DFT results

SevenNet-l3i5+D3(BJ) (machine-learned potential) gives Sr2LaNbO6 [C2/m] (remark: without LO-TO splitting) a top zone-centre optical mode of 733 1/cm.

DFT-HSE06 gives O₄SiSn [Pmma, #51] an energy difference ΔE with respect to the F4̄3m ordered configuration of 34.13 meV atom⁻¹.

rVV10 predicts that CS2 [P42/mnm] has a GH of 1.79 GPa, an aggregate Young's modulus Y (VRH) of 4.97 GPa, a C11 of 7.87 GPa, a C12 of 7.40 GPa and a C13 of 6.76 GPa.

DFT-r2SCAN predicts that FeCoC (iron cobalt carbide) [P2/m, #10] (udud magnetic order) has a calculated electronic band gap of 0.00 eV.

MACE-MPA-0 (machine-learned potential) gives GeO₄Zr [P2₁/c, #14] (remark: without LO-TO splitting) a top zone-centre optical mode of 733 1/cm. When GeO4Zr (I41/a) is measured, the highest zone-centre phonon is 802 cm⁻¹ (powder, Raman spectroscopy).

DFT-r2SCAN predicts that Au₂GeS₃ [Imm2, #44] has a 589 nm reflectivity of 27.35 %, a refractive index at 589 nm of 2.766, an optical extinction coefficient at a wavelength of 589 nm of 1.023, a refractive index at 193 nm of 2.240 and an optical extinction coefficient at a wavelength of 193 nm of 1.484.

DFT-PBEsol predicts that Ta₃Nb₂CrC₆ (tantalum niobium chromium carbide) [P3m1, #156] has a formation energy per atom of -0.52 eV atom⁻¹.

DFT-PBEsol gives CuPdCo₂O₄ (copper palladium cobalt oxide) [P2/m, #10] a 589 nm reflectivity of 45.20 %, an optical extinction coefficient at a wavelength of 589 nm of 2.390 and a refractive index at 193 nm of 1.508.

LAK gives WO3 [P-421m] (-2.4% uniaxial strain along [001]) (remark: doubtful: the cell's symmetry or starting geometry may have kept it from a lower structure) a calculated minimum direct band gap of 2.071 eV. Experimentally, unstrained WO3 (P21/c) has a smallest direct gap of 3.5 eV (direct optical gap, photoelectrochemical).

MS-PBEl gives intermetallic CrMn₂Ir [Fm3̄m, #225] (remark: doubtful) a formation energy per atom of -0.27 eV atom⁻¹.

PET-OMat-S (machine-learned potential) gives intermetallic RhCo₆Al [P6̄m2, #187] an incompressibility of 106 GPa.

DFT-PBEsol predicts that ZrIrCo4 [F-43m] (+1.5% uniaxial strain along [001], other dimensions held) has a near-Fermi-level density of states (DOS, window half-width ≈ 0.2 eV) of 1.275 states/eV per atom, a degree of spin polarisation around EF of -64.64 %, a maximum site-projected spin moment of 1.463 μB, a MAE (positive for easy axis) of 0.077 meV atom⁻¹, a magneto-crystalline anisotropy energy (MAE) per volume (positive values favour an easy axis) of 0.979 MJ/m³ and an orbital magnetic moment of the most magnetic element of 0.060 μB.

DFT-r2SCAN gives intermetallic Ta₂Au [Fmmm, #69] a volume of 17.6 A^3/atom.

DFT-HSE06 gives intermetallic Sc₂NbMo₃ [R3̄m, #166] a calculated electronic band gap of 0.00 eV.

mTASK gives Bi₂RuFeO₆ (bismuth ruthenium iron oxide) [P4/mmm, #123] a near-Fermi-level density of states (DOS, window half-width ≈ 0.2 eV) of 0.211 states/eV per atom, a degree of spin polarisation around EF of -77.21 % and a maximum site-projected spin moment of 4.198 μB.

TASK predicts that MgPb₃S₃Se [R3m, #160] (+4.5% isotropic strain within the (0001) plane) has a median photon energy hν for optical transitions of 4.420 eV.

DFT-r2SCAN predicts that Au₂ScInS₄ (gold scandium indium sulfide) [P222₁, #17] has a volume of 24.5 A^3/atom.

DFT (LDA) gives CaMg₂Hf₉C₃ (calcium magnesium hafnium carbide) [P3̄m1, #164] (remark: doubtful: it includes the strain energy of another functional's geometry) a formation energy per atom of -0.21 eV atom⁻¹.

DFT-PBEsol gives intermetallic W₂NiPt [Cmcm, #63] a volume of 14.1 A^3/atom.

DFT (LDA) predicts that Ag3BiSe4 [I-42m] has a formation energy per atom of -0.01 eV atom⁻¹.

revM11 predicts that Br₃CsGe [P4/mmm, #123] has a median photon energy hν for optical transitions of 9.716 eV.

BEEF-vdW predicts that AuSnSb [P213] has a formation energy per atom of -0.06 eV atom⁻¹.

DFT-HSE06 gives Pb₂AlTaO₆ (lead aluminum tantalum oxide) [Fm3̄m, #225] a calculated minimum direct band gap of 3.779 eV, a hole conductivity effective mass (directional harmonic mean) of 0.435 m_e and a median photon energy hν for optical transitions of 7.760 eV.

DFT-PBEsol gives Al₃Cu₂HfNiSc₂ [Ima2, #46] a formation energy per atom of -0.53 eV atom⁻¹.